Al3N2As [#119], +1.5% biaxial strain parallel to (001)
functional: TM
average volume per atom: 13.6 Å^3/atom

Nb4VCu5 [#123]
functional: r2SCAN meta-GGA
average volume per atom: 14.3 Å^3/atom

KAuTeSe2 [#15]
functional: r2SCAN meta-GGA
remark: without LO-TO splitting
highest Γ-point phonon frequency: 231 cm-1

BaOsF6 [#166]
functional: r2SCAN meta-GGA
enthalpy of formation: -2.82 eV/atom

CaSr2PdO5 [#71]
functional: r2SCAN meta-GGA
enthalpy of formation: -2.19 eV/atom

NbPt4S6Se4 [#156], [11-20] axis strained uniaxially by +1.6%
functional: r2SCAN+rVV10
average volume per atom: 20.2 Å^3/atom

C10H8Br2F2N2Pd [P-1]
functional: rVV10
average volume per atom: 12.0 Å^3/atom

C2HgN2O2 [#64], 3 GPa
functional: HSE06+D3
lattice constant a: 5.343 angstrom
unit cell dimension b: 10.79 angstrom
unit cell dimension c: 6.701 angstrom
density ρ: 4.894 g/cm³
mean nearest-neighbour distance: 1.300 angstrom
distance from mercury to the closest atom in its first coordination shell: 2.022 angstrom
experiment: C2HgN2O2 (fulminate, Cmce) at ambient pressure: density = 4.42 g/cm³; C2HgN2O2 (Cmce): a = 5.47, b = 10.376, c = 7.7 Å (295 K, X-ray diffraction, on the paper's own axes)